{"formula": "CaCo2As2", "sg": "I4/mmm", "xc": "DFT (PBEsol)", "near-Fermi-level density of states (DOS, window half-width ≈ 0.4 eV) [states/eV per atom]": 0.650, "DOS spin polarization near E_F [%]": 10.44, "maximum spin magnetic moment on a single atom [Bohr magnetons]": 0.598, "observed": "ordered moment = 0.37 μB (for Co, 10 K, saturation magnetisation)"}
{"formula": "CoPtNi", "sg": "P3m1", "case": "neutral Ni vacancy, 27-atom cell", "xc": "DFT (PBEsol)", "near-Fermi-level density of states (DOS, window half-width ≈ 0.4 eV) [states/eV per atom]": 1.207, "DOS spin polarization near E_F [%]": -64.70, "net magnetic moment of the simulation cell (spin only) [Bohr magnetons]": 23.9, "maximum spin magnetic moment on a single atom [Bohr magnetons]": 1.902}
{"formula": "L12 NbCo3", "sg": "Pm-3m", "case": "Zr substituting for Nb, 1 in 8", "xc": "DFT (PBE)", "near-Fermi-level density of states (DOS, window half-width ≈ 0.4 eV) [states/eV per atom]": 1.054}
{"formula": "vanadium", "sg": "Im-3m, cubic", "case": "substitutional tantalum dopant (Ta_V), substitution level 1/32", "xc": "DFT (PBEsol)", "near-Fermi-level density of states (DOS, window half-width ≈ 0.4 eV) [states/eV per atom]": 1.614}
{"formula": "ferrous selenide", "case": "2D form", "xc": "r2SCAN meta-GGA", "remark": "doubtful", "near-Fermi-level density of states (DOS, window half-width ≈ 0.4 eV) [states/eV per atom]": 0.682}
{"formula": "CdSe2Sn", "sg": "P4/mmm, tetragonal", "case": "aluminum substitutional on cadmium (AlCd), substitution level 1/8", "xc": "TPSS", "near-Fermi-level density of states (DOS, window half-width ≈ 0.4 eV) [states/eV per atom]": 0.177}
{"formula": "AgAlCu", "sg": "Imm2, orthorhombic", "xc": "DFT (PBEsol)", "near-Fermi-level density of states (DOS, window half-width ≈ 0.4 eV) [states/eV per atom]": 0.229, "polycrystalline shear modulus in the Voigt-Reuss-Hill approximation [GPa]": 35.00, "Hill-averaged Young's modulus [GPa]": 96.29, "Poisson's ratio (Hill)": 0.376}
{"formula": "A15 Nb3Pb", "xc": "DFT (PBEsol)", "near-Fermi-level density of states (DOS, window half-width ≈ 0.4 eV) [states/eV per atom]": 1.148}
{"formula": "N2TiZr", "sg": "P4/mmm, tetragonal", "case": "neutral zirconium vacancy defect (VZr), calculated in a cell of 32 atoms", "xc": "DFT (PBE)", "near-Fermi-level density of states (DOS, window half-width ≈ 0.4 eV) [states/eV per atom]": 0.405}
{"formula": "CNZr2", "sg": "P-3m1, trigonal", "case": "neutral carbon vacancy defect (VC) (site 1 of 2), calculated in a cell of 36 atoms", "xc": "DFT (PBE)", "near-Fermi-level density of states (DOS, window half-width ≈ 0.4 eV) [states/eV per atom]": 0.276}
{"formula": "HfN4Zr3", "sg": "Pm-3m, cubic", "xc": "r2SCAN meta-GGA", "near-Fermi-level density of states (DOS, window half-width ≈ 0.4 eV) [states/eV per atom]": 0.307}
{"formula": "CHf2N", "sg": "P4/mmm, tetragonal", "xc": "rev-vdW-DF2", "near-Fermi-level density of states (DOS, window half-width ≈ 0.4 eV) [states/eV per atom]": 0.216}